Calculated properties

compound, symmetry, case, measured, theory, remark, result
dolomite CaMgC2O6, -, temperature: 300, -, "PET-OMAD, anharmonic (SCPH), on a structure that the potential relaxed and DFT didn't", -, "anharmonicity measure σ^A at room temperature without zero-point motion (SCPH, machine-learned potential) 0.21"
MgPdCl6, R3, -, -, r2SCAN+rVV10, -, energy required to liberate one Cl2 molecule 1.01 eV per molecule; mass loss as Cl2 in the first decomposition step 10.3 %
AuTeCl7, P-1, -, volume = 28.47 Å³/atom (diffraction), r2SCAN+D4, -, atomic volume 28.7 Å³/atom
CrPbO4, "I41/amd, no. 141", -, CrPbO4 (P21/c): band gap = 2.3 eV, DFT-PBE, -, calculated minimum direct band gap 2.09 eV
TiCd, P4/nmm, -, volume = 18.88 Å³/atom (diffraction), DFT-r2SCAN, -, atomic volume 18.7 Å³/atom
CaLaCoO4, P4/nmm, no spin, -, DFT-r2SCAN, -, atomic volume 12.2 Å³/atom
TiCrNaO4, "P21/m, no. 11", -, -, r2SCAN+U, -, "site magnetic moment (max.) 2.41 μ_B; saturation magnetisation μ_0M_s 0.00 T; lowest energy among non-FM spin configurations, referenced to FM -8 meV per magnetic atom"
Cu2CaTeBr2, "P-3m1, no. 164", -, -, HSEsol, -, atomic volume 27.4 Å³/atom
NiNa2IO6, "C2/c, no. 15", -, -, r2SCAN+U, the magnetic order is undecided, "site magnetic moment (max.) 1.00 μ_B; saturation magnetisation μ_0M_s 0.10 T; lowest energy among non-FM spin configurations, referenced to FM 0.0 meV per magnetic atom"
SeO2, "Pbcm, no. 57", -, -, DFT-HSE06, -, calculated minimum direct band gap 5.04 eV
Fe2NiO4, "Imma, no. 74", -, -, DFT-r2SCAN, -, atomic volume 10.3 Å³/atom
RhSr2H5, "I4mm, no. 107", -, -, DD-r2SCANH with spin-orbit coupling, -, excess of the smallest direct bandgap over the fundamental bandgap at the DD-r2SCANH level 0.12 eV
Tl4Mg5Gd3, "P2/m, no. 10", -, -, DFT (LDA), -, "site magnetic moment (max.) 7.04 μ_B; saturation magnetisation μ_0M_s 0.00 T; absolute DOS spin polarization at EF 0.0 %; lowest energy among non-FM spin configurations, referenced to FM -4 meV per magnetic atom"
Fe3CoP8, P2/m, -, -, DFT-r2SCAN, -, density ρ 5.19 g/cm³; decomposition energy ΔEd (compound minus competing phases) 19 meV per atom; atomization energy per atom 4.26 eV per atom; density of states at the Fermi level 0.19 per eV per atom
In6Co2Mn3Rb, "P6/mmm, no. 191", -, -, DFT-r2SCAN, -, atomic volume 21.1 Å³/atom
LaFeI3Cl3, R3, -, -, r2SCAN+rVV10, -, net magnetization 0.00 Bohr magnetons per atom
PdCs2I2Cl4, "I4/mmm, no. 139", -, -, DFT-r2SCAN, -, r2SCAN high-frequency relative permittivity 7.63
KTi2ICl4, C2/m, -, -, r2SCAN+U, -, atomic volume 29.4 Å³/atom
Li2NaAs, "P63/mmc, no. 194", -, -, DFT-r2SCAN, -, density ρ 2.40 g/cm³; decomposition energy ΔEd (compound minus competing phases) 89 meV per atom; atomization energy per atom 2.42 eV per atom
Ga4Zn2Sr3, "P-62m, no. 189", -, -, DFT-r2SCAN, -, density ρ 4.92 g/cm³; decomposition energy ΔEd (compound minus competing phases) 21 meV per atom; atomization energy per atom 2.65 eV per atom; density of states at the Fermi level 0.62 per eV per atom
MnMoCl5, C2221, -, -, r2SCAN+U+rVV10, -, atomic volume 24.9 Å³/atom
SnIF, "P4/nmm, no. 129", -, -, r2SCAN+rVV10, -, formation enthalpy -1.44 eV per atom
Ni4Ta5P4, "I4/m, no. 87", -, -, DFT-r2SCAN, -, atomic volume 13.2 Å³/atom
Au5Ca, "F-43m, no. 216", -, -, DFT-r2SCAN, -, formation enthalpy -0.44 eV per atom
WXeOF6, "P1, no. 1", -, -, r2SCAN+D4, -, net magnetization 0.00 Bohr magnetons per atom
TaPd2, Immm, -, -, DFT-PBE, -, shear modulus 75.4 GPa; elastic modulus 202 GPa
MnLaSrO4, "Cmmm, no. 65", -, -, r2SCAN+U+rVV10, the magnetic order is undecided, net magnetization 0.57 Bohr magnetons per atom
CuYCl4, "Pc, no. 7", -, -, DFT-HSE06, -, calculated minimum direct band gap 4.34 eV
Zn4NaAs3, "Amm2, no. 38", -, -, r2SCAN+rVV10, -, density ρ 5.16 g/cm³; atomization energy per atom 2.43 eV per atom
KB2F7, "P21/c, no. 14", -, -, DFT-r2SCAN, -, formation enthalpy -3.15 eV per atom
Cr2Sr3O5, "Immm, no. 71", -, -, DFT-r2SCAN, -, net magnetization 0.00 Bohr magnetons per atom
orthorhombic Pt3Si, -, -, -, DFT-r2SCAN, -, B0 221 GPa